| compound | symmetry | case | observed | method | remark | result |
|---|---|---|---|---|---|---|
| orthorhombic Ta2NbGe6 (001) surface | C222 | 6.7 Å film | - | PBEsol | - | calculated band gap 0.0 eV |
| alpha-chromium | - | - | a = 2.884 Å (293 K), density = 7194 kg/m³ (298 K) | PBEsol | - | lattice constant a 2.814 Å; density 7.747 g/cm³; mean distance to the nearest neighbour 2.437 Å; shortest distance between two atoms 2.437 Å |
| hexagonal close-packed ruthenium | - | - | volume = 13.57 Å³/atom (diffraction) | PBEsol | - | volume 13 Å³/atom |
| trigonal MgCdTe2 (11-20) surface | P3m1 | 9.2 Å film | - | WC | - | electron affinity 3.4 eV |
| ScAlO3 | R3c | - | - | PBE | - | elastic Debye temperature 763.9 K |
| monoclinic HgMg4S5 | Cm | P on the S site (P_S) (site 2 of 5), 1 in 15 | - | r2SCAN | doubtful: the moment doesn't fit the electron count, so bands are partly filled on this k-mesh | net spin moment of the cell 0.555 μB; largest spin moment on one atom 0.109 μB |
| NiAs-type scandium monotelluride (10-10) surface | - | 7.0 Å film | - | PBE | doubtful: it includes the strain energy of another functional's geometry | surface energy 0.5 J/m2 |
| alpha-germanium monosulfide | - | sheet, 1 layer | GeS (Pnma): electron affinity = 4.11 eV (photoemission ionisation energy minus band gap) | rev-vdW-DF2 | - | electron affinity 3.6 eV |